First-principles data

## S7SeW4 (space group #156), under 2 GPa
PBE+D3(BJ) results
a-axis lattice constant: 3.152 Å
lattice parameter c: 23.90 Å
crystal density: 8.391 g cm⁻³
average nearest-neighbor distance ⟨dNN⟩: 2.412 Å
shortest bond length from S to its first coordination sphere: 2.397 Å
longest S–X distance (X = first-shell neighbor): 2.404 Å

## HfNbO8Zr2 (space group #121)
GGA-PBE results
formation enthalpy: -3.2 eV per atom

## BGaO2S (space group #46)
AM05 results
CBM effective mass: 0.36 m_e

## HfN4TaTi2 (space group #156)
GGA-PBE results
formation enthalpy: -1.5 eV per atom

## In2NSb (space group #115)
DFT-LDA results
V/N: 23 Å^3/atom

## SSe3W2 (space group #156), [1-100] axis strained uniaxially by -0.75%
GFN1-xTB (tight binding) results
calculated bandgap: 1.4 eV

## Pr3CdC (space group Pm-3m)
r²SCAN results
D(E) averaged from about 0.2 eV below to about 0.2 eV above EF: 3.120 states/eV per atom
spin polarisation of the electronic states near the Fermi level: 75.69 %
highest spin moment of any atom: 2.143 μ_B

## Al2AsSb (space group #156)
DFT-LDA results
calculated bandgap: 0.5 eV

## SiO2 (space group P6222), +2% biaxial strain in the (11-20) plane
Vashishta (force field) results
V/N: 14 Å^3/atom
measured: unstrained SiO2 (P6222): volume = 13.23 Å³/atom (diffraction)

## HfNbO4 (space group #7)
MACE-MPA-0 (machine-learned potential) results
V/N: 12 Å^3/atom

## La3O10Re2 (space group #12), (001) biaxial strain, ε = -2.25%
SevenNet-l3i5 (machine-learned potential) results
strain-induced change in total energy: 6.609 meV atom⁻¹
average of the two in-plane principal stresses (tension taken as positive): -3.454 GPa

## Cr3Li4O8Ti (space group #12)
PBE+U results
net spin moment: 0.1 μB per atom

## Ni3PdSi4Ti4 (space group #6)
GGA-PBEsol results
D(E) averaged from about 0.4 eV below to about 0.4 eV above EF: 0.513 states/eV per atom

## ZnHfF6 (space group Fm-3m), -2.4% biaxial strain in the (110) plane
PET-OMat-S (machine-learned potential) results
V/N: 16 Å^3/atom

## rock-salt SrO (space group Fm-3m)
GGA-PBEsol results
total (electronic + ionic) dielectric constant: 19
measured: static permittivity = 13.1 (rocksalt)

## VMoN2 (space group P-6m2)
GGA-PBEsol results
lowest zone-center optical phonon frequency (negative if imaginary): 151.2 1/cm

## AlEuP2Zn (space group #11)
SevenNet-l3i5 (machine-learned potential) results
remark: doubtful: it relaxed to a cell whose proportions differ from the given one's by over 8%
formation enthalpy: -0.7 eV per atom

## C7GeSn6 (space group #160)
optB88-vdW results
V/N: 17 Å^3/atom

## PbSe, sheet
DFT-LDA results
lowest zone-center optical phonon frequency (negative if imaginary): 36.72 1/cm

## HfTeSe (space group P3m1), on the lattice of PdTeSe
PBE+D3(BJ) results
average nearest-neighbor distance ⟨dNN⟩: 2.628 Å
mean bond length between the Hf site and its 6 nearest neighbours: 2.662 Å

## Mn2P2S3Se3 (space group #146), (0001) biaxial strain, ε = +3%
r2SCAN+rVV10 results
calculated bandgap: 1.5 eV

## GeNi8Si7 (space group #6)
PET-OMat-S (machine-learned potential) results
bulk elastic modulus: 160 GPa

## Ge9Sn (space group #44), [001] axis strained uniaxially by +1.6%
GFN1-xTB (tight binding) results
calculated bandgap: 0.0 eV
measured: Ge0.9Sn0.1 (alloy, Fd-3m): smallest direct gap = 0.53 eV (film, 59 nm, 82 K, photovoltage spectroscopy)

## BrClLiNa (space group #160), [0001] axis strained uniaxially by -1.5%
MS2 results
CBM effective mass: 0.41 m_e

## Ge2Pb2SeTe3 (space group #47)
MACE-MPA-0 (machine-learned potential) results
formation enthalpy: -0.2 eV per atom

## BN2Sc (space group #189)
r2SCAN+rVV10 results
V/N: 11 Å^3/atom

## GeSb2Te4 (GST124) (space group #160), +3% [1-100] uniaxial strain, lateral dimensions fixed
rev-vdW-DF2 results
average nearest-neighbor distance ⟨dNN⟩: 3.001 Å
shortest bond length from Te to its first coordination sphere: 2.861 Å
longest Te–X distance (X = first-shell neighbor): 3.344 Å

## Pb5S2Se3 (space group R-3m)
GGA-PBE results
V/N: 29 Å^3/atom

## AgIn2Sn (space group #164)
GGA-PBE results
formation enthalpy: 0.1 eV per atom

## Al2CoRh (space group #123)
GGA-PBE results
D(E) averaged from about 0.2 eV below to about 0.2 eV above EF: 0.360 states/eV per atom
mean carrier speed at the Fermi energy: 3.506 10⁵ m/s
spin polarisation of the electronic states near the Fermi level: 25.05 %
highest spin moment of any atom: 0.289 μ_B

## wurtzite boron nitride
vdW-DF-cx results
V/N: 6 Å^3/atom
measured: BN (F-43m): volume = 5.91 Å³/atom (diffraction)

## Li6NbAsO8 (space group P2), +3% uniaxial strain along [010]
vdW-DF-C09 results
CBM effective mass: 1.30 m_e